Calculated properties

According to r2SCAN, at 300 K with vibrations, GdNiIn5 (P4/mmm) has an equilibrium volume at 300 K (r2SCAN + phonons) of 22.80 Å3/atom.

According to HSE06, Zr12Sn3RuO32 (R3m) has a calculated E_gap of 3.26 eV.

According to the study of doping limits (r2SCAN, against HSE06's band edges), CaB2C2 (I4/mcm) has an n-type pinning energy below the CBM of -1.89 eV, a VBM-referenced Fermi energy at the hole-doping limit of -0.24 eV and a larger of the doping-limit offsets EC − E_lim(n) and E_lim(p) − EV of -0.24 eV.

According to HSE06, AgMgInSe3 (I-42d) has a calculated minimum direct band gap of 1.73 eV and a calculated electronic band gap Eg with SOC included of 1.63 eV.

At the evGW0 from r2SCAN level, K2MgCl4 (I4/mmm) shows a minimum direct band gap (evGW0) of 8.94 eV.

According to HSE06, Ba2ZnS3 (Pnma) has a calculated E_gap of 2.99 eV. In the lab, Ba2ZnS3 (Pnma) shows a band gap of 3.18 eV (powder, optical absorption spectrum).

According to r²SCAN, Zr5N2 (301) (C2/c) has a surface energy of 2.13 J/m2.

According to r²SCAN, Sc5Si2Sb2 (Cmce) has a density of 4.50 g/cm^3, a cohesive energy of 4.82 eV/atom and a density of states at the Fermi level of 0.719 per eV per atom.

At the r²SCAN level, LaCuGe2 (Cmcm) shows a net magnetic moment μ of 0.00 μB per atom.

At the r²SCAN level, ordered Sn0.125Ge0.875 (P-43m) shows a K0 of 65 GPa.

According to r2SCAN+rVV10, Cs4HfSe4 (I-42m) has a density of 4.54 g/cm^3, an E_hull (compound itself excluded from the hull) of 29 meV/atom and a cohesive energy of 3.82 eV/atom.

At the r²SCAN level, AlTi3N2 (10-10) (P63/mmc) shows an electron work function of 3.65 eV.

According to r²SCAN, GaMo4Se4S4 (F-43m) has an E_f of -0.85 eV/atom.

According to r²SCAN, ZrP (Fm-3m) (no spin) has an E_f of -1.51 eV/atom.

At the r2SCAN+rVV10 level, Sr2Cu2CoO2S2 (I4/mmm) shows a net magnetic moment μ of 0.00 μB per atom.

At the r²SCAN level, the (01-12) surface of ScIn(BO3)2 (R-3) shows a surface energy of 1.08 J/m2.

According to r2SCAN+D4, AgTe5 (P-1) has a net magnetic moment μ of 0.00 μB per atom.

According to r²SCAN, CrTa11N12 (R32) (no spin) has a density of 14.47 g/cm^3, a cohesive energy of 7.43 eV/atom and a density of states at the Fermi level of 0.126 per eV per atom.

At the r²SCAN level, Cu2HgSnTe2Se2 (Fmm2) shows a V/N of 27.4 Å3/atom.

According to r²SCAN, Cu13Si2 (Cmcm) has a V/N of 11.5 Å3/atom.

At the r²SCAN level, ZrRhGa (P-62m) shows a density of 8.63 g/cm^3, an E_hull (compound itself excluded from the hull) of -27 meV/atom, a cohesive energy of 5.56 eV/atom and a density of states at the Fermi level of 0.51 per eV per atom.

At the r2SCAN+rVV10 level, GdRhTe (Pnma) shows a density of 10.00 g/cm^3, an E_hull (compound itself excluded from the hull) of 90 meV/atom, a cohesive energy of 5.33 eV/atom and a density of states at the Fermi level of 0.16 per eV per atom.

At the r²SCAN level, the (331) surface of FePd7 (Fm-3m) shows a surface energy of 1.75 J/m2.

At the r²SCAN level, Y2InSn3 (130) (Cmmm) shows an electron work function of 4.20 eV.

According to r2SCAN+rVV10, K2TiSi3O9 (P63/m) has an electron effective mass for density of states calculations of 14.93 m_0, a hole DOS mass of 8.52 m_0, a minimum energy separation to the next conduction band for states near the CBM of 0.00 eV, a m*e along the lightest axis of 1.87 m_0, an energy of the lowest opposite-spin conduction state above the conduction band minimum of 0.00 eV and a vertical energy gap from the conduction band edge to the next band up of 0.04 eV.

According to derived from HSE06, and from the study of self-trapping (r2SCAN, with the carrier's self-interaction removed), with any spin-orbit correction, CaAl2O4 (P21/m) has a calculated Eg (incl. any SOC shift) − STH level depth of 4.59 eV.

According to r²SCAN, Fe3GaSn2 (P6/mmm) has a calculated E_gap of 0.00 eV.

At the r2SCANh level, Pb9Zr4Ti3O24 (I4mm) (no spin) shows a calculated E_gap of 3.35 eV.

At the r2SCAN+U level, LuCo8O4(PO4)3F4 (P1) shows a shear modulus μ of 30 GPa and a modulus of elasticity in tension of 83 GPa.

According to r²SCAN, Sr4Ti3O10 (I4/mmm) has a density of 5.06 g/cm^3, an E_hull (compound itself excluded from the hull) of -1 meV/atom and a cohesive energy of 6.33 eV/atom.

According to r²SCAN, Na4Ti5O12 (P-3) has a density of 3.73 g/cm^3, an E_hull (compound itself excluded from the hull) of -14 meV/atom and a cohesive energy of 5.92 eV/atom.

According to r²SCAN, MgGa36N36 (P3m1) (no spin) has a density of 6.01 g/cm^3, a cohesive energy of 4.34 eV/atom and a density of states at the Fermi level of 0.039 per eV per atom.